B2 YZn; DFT-PBEsol; longitudinal acoustic velocity (polycrystalline average) 4.396 km/s; aggregate shear-wave velocity VS 2.445 km/s; elastic-constant Debye temperature TD 290.1 K; vs observed: Debye temperature = 307 K (from the elastic constants, on a single crystal)